compound; symmetry; system; functional; remark; calculated band gap [eV]; measured
ordered Mg0.75Cd0.25Te; P-43m; P = 2 GPa; LDA; -; 1.77; Mg0.75Cd0.25Te (alloy, F-43m): band gap 2.8 eV (film)
PdSnF6; R-3; -; rSCAN; -; 0.00; -
ordered CdS0.25Se0.75; R3m; under biaxial strain of +2% in the (0001) plane, other dimensions fixed; r²SCAN+D3(BJ); -; 1.04; -
ordered KSe0.5S0.5; P63mc; biaxially strained by +1.5% in the (0001) plane; HSE06; -; 2.19; -
ordered Sn0.25Ge0.75S; Pm; at the lattice parameters of SnGe3Se4; GW (G0W0 from PBEsol); -; 1.84; Sn0.25Ge0.75S (Pnma): band gap 1.4 eV (nanostructure, diffuse reflectance)
La2Pd2GeAs; P-6m2; -; HSE06; -; 0.00; -
CdZn3S2Se2; R3m; on the lattice of MgZn3S2Se2; HSE06; -; 1.89; -
sodium hydrosulfide (NaHS); I4/m; -; PBE0; -; 4.66; -
rocksalt strontium oxide; -; biaxially strained by +2.4% in the (110) plane; HSE12s; -; 4.92; unstrained SrO (Fm-3m): band gap 5.77 eV
ScCuTe2; P-421m; -; PBEsol; -; 0.28; -
ZnIn2O4; R3m; -; HSEsol; -; 2.10; -
Li6As2O6SeS; R3; -; PBEsol; -; 2.15; -
Y2Au2S3O; Pm; -; r2SCAN; doubtful: it relaxed to a cell whose proportions differ from the given one's by over 8%; 2.21; -
TiCd2; P6/mmm; -; PBEsol+DMFT; -; 0.00; -
Cd3S2Te; I-4m2; -; revPBE0; -; 2.11; -
ordered Zn0.5Cd0.5Al2O4; C2/m; -; HSE06; -; 4.36; -
NBrCl; P-1; under biaxial strain of +2.4% in the (100) plane, other dimensions fixed; ωB97X; -; 8.12; -
ordered Cd0.25Hg0.25Zn0.5Se; P-42m; -; DD-RSH-CAM; -; 1.61; -
TaAl4; I4/m; -; HISS+SOC; -; 0.00; -
Ti4AsSiN2; P-6m2; at the lattice parameters of Ti4AuSiN2; PBEsol; -; 0.00; -
La2ZnSn; Pmm2; -; HSE06; -; 0.00; -
ordered AgIn0.5Ga0.5Se0.5Te1.5; P1; -; rev-vdW-DF2; doubtful: the gap is so narrow that the bands may be crossed or inverted; 0.13; -
B2 TiIr; -; -; r²SCAN+rVV10; -; 0.00; TiIr (phase not stated): band gap 0 eV (a metal, no gap)
Rb2SrOsO6; Fm-3m; -; DD-RSH-CAM; -; 2.86; -
B7P2As3Sb2; R3m; -; PBEsol0; -; 1.57; -
NaZnCdGaO4; I-4; -; WC; doubtful: it relaxed to a cell whose proportions differ from the given one's by over 8%; 1.13; -
Mg2Cd2HgTe5; R3m; -3.6% biaxial strain in the (0001) plane, other dimensions held; AM05; -; 0.92; -
NaMoTl2F6; Fm-3m; -; HISS; -; 3.62; -
Be5CdTe6; P31m; -; HSE06; -; 2.79; -
MnFeCoSn; Pmmm; -; r2SCAN; -; 0.00; -
Pb2Sn3HgSe6; Cm; -; vdW-DF-cx; -; 0.51; -
ordered Sn0.125Si0.375Ge0.5; P-43m; -; PBEsol; -; 0.20; -